Computed values

[TPSSh] ordered AlP0.5As0.5 [P3m1]: computed largest gap near EF = 2.343 eV, computed energy gap between occupied and unoccupied states = 2.343 eV
[HSE06] Ba2HfSe4 [P21/m]: computed largest gap near EF = 2.960 eV, computed energy gap between occupied and unoccupied states = 2.960 eV
[r2SCAN] Ga4BNP4 [R3m], Mg atom occupying a Ga lattice site (site 4 of 4), 1 in 12: computed largest gap near EF = 1.173 eV, computed energy gap between occupied and unoccupied states = 0.000 eV
[TASK] In2SSe2, As atom occupying a Se lattice site (site 1 of 2) in a sheet, 1 in 8: computed largest gap near EF = 1.273 eV, computed energy gap between occupied and unoccupied states = 1.273 eV
[HSE06@PBE] ordered Ge0.5Si0.5O2 [Pc]: computed largest gap near EF = 6.350 eV, computed energy gap between occupied and unoccupied states = 6.350 eV
[HSE06] LaY5N6 [C2/m], Sc atom occupying an Y lattice site (site 2 of 3), 1 in 20: computed largest gap near EF = 1.068 eV, computed energy gap between occupied and unoccupied states = 1.068 eV
[PBEsol] Ga2PAs [Pm]: computed largest gap near EF = 0.969 eV, computed energy gap between occupied and unoccupied states = 0.969 eV; vs measured: Ga2PAs (alloy, F-43m): band gap = 2.0 eV (300 K)
[HSE06] 1T-HfS2 [P-3m1]: computed largest gap near EF = 1.852 eV, computed energy gap between occupied and unoccupied states = 1.852 eV; vs measured: band gap = 2.0 eV (1T layered)
[HSE06] InPS2Se2 [P1], Ga substituting for In, 1 in 6: computed largest gap near EF = 2.895 eV, computed energy gap between occupied and unoccupied states = 2.895 eV
[HISS] RbK2LaI6 [R3], neutral K vacancy (site 2 of 2), 30-atom cell: computed largest gap near EF = 4.904 eV, computed energy gap between occupied and unoccupied states = 0.000 eV, M_tot per cell = 1 μB, maximum local spin moment = 0.146 μB
[HSE06] HfTiSi2O8 [Cm], neutral missing O atom (site 3 of 8), 36-atom cell (remark: doubtful): computed largest gap near EF = 2.041 eV
[PBEsol] K3CaHP2O8 [C2/m], N atom occupying a P lattice site, 1 in 8: computed largest gap near EF = 4.666 eV, computed energy gap between occupied and unoccupied states = 4.666 eV
[vdW-DF-C09] ordered MoSe0.75Te1.25 [Pm]: computed largest gap near EF = 0.547 eV, computed energy gap between occupied and unoccupied states = 0.547 eV
[LDA] CuCd2GaTe4 [I-42m]: computed largest gap near EF = 0.269 eV, computed energy gap between occupied and unoccupied states = 0.269 eV
[r2SCAN] Y2CuS2Te2O14 [P-1], Al substituting for S, 1 in 6: computed largest gap near EF = 2.725 eV, computed energy gap between occupied and unoccupied states = 0.428 eV
[HSE06+D3(BJ)] MoSSe [Pnnm], As atom occupying a Se lattice site, 1 in 8 (remark: doubtful: a missing or small moment may come from starting with too little spin, or none): computed largest gap near EF = 0.800 eV; vs measured: MoSSe (Janus 1H monolayer, P3m1): optical gap = 1.75 eV (monolayer, 77 K, photoluminescence)